CaPtAl₂ (Cmcm, #63) (cell parameters taken from BaPtAl₂) was studied in r²SCAN, where its density of states within about 0.2 eV of the Fermi level equals 0.480 states/eV per atom. GeBr₄ (I4̄2m, #121) (at 6 gigapascals) was studied in r²SCAN+D3(BJ), where its volume equals 25.6 Å³/atom. Experiment gives GeBr4 (P21/c) at ambient pressure a volume of 34.68 Å³/atom (93 K, diffraction). Within GGA-PBEsol, SrO₂ (Pnma, #62) (-1.6% biaxial strain parallel to (001)) is found to have a volume of 17.0 Å³/atom. Measurements on unstrained SrO2 (I4/mmm) find a volume of 13.76 Å³/atom (diffraction). Within TPSS, V₃GaC (Pm3̄m, #221) is found to have a density of states within about 0.2 eV of the Fermi level of 1.048 states/eV per atom, a spin polarisation near the Fermi level of 7.71 % and a largest spin moment on one atom of 0.493 μB. Within r²SCAN+rVV10, Zr2Ni4GaSb (P-3m1) (-1% uniaxial strain along [1-100]) is found to have a calculated band gap of 0.00 eV. Rb₂SnSb₂ (Ibam, #72) was studied in r²SCAN, where its volume equals 43.9 Å³/atom. bct In was studied in HSE12, where its calculated band gap equals 0.00 eV. When In (I4/mmm) is measured, the band gap is 0 eV (a metal, no gap). Within GGA-PBEsol, Fe₂PtAl₃ (P4/mmm, #123) is found to have a net magnetic moment of 0.09 μB/atom. UCo₂Ge₂ (I4/mmm, #139) (+1.6% biaxial strain parallel to (001)) was studied in HSE, where its density of states within about 0.2 eV of the Fermi level equals 0.486 states/eV per atom, its spin polarisation near the Fermi level equals -29.15 % and its largest spin moment on one atom equals 2.112 μB. B₃NP₂ (P3m1, #156) was studied in r²SCAN, where its hole mass (harmonic mean over directions) equals 0.301 m_e, its shear modulus (Hill average) equals 154.0 GPa, its Young's modulus (Hill average) equals 367.5 GPa, its elastic constant C11 equals 374.3 GPa and its elastic constant C12 equals 136.2 GPa. 1T-PtS₂ was studied in BEEF-vdW (remark: doubtful: it relaxed to a cell whose proportions differ from the given one's by over 8%), where its elastic constant C33 equals 13.88 GPa, its elastic constant C44 equals 4.65 GPa and its Poisson's ratio (Hill average) equals 0.247. BaAu₂Si (R3m, #160) was studied in GGA-PBEsol, where its volume equals 24.4 Å³/atom.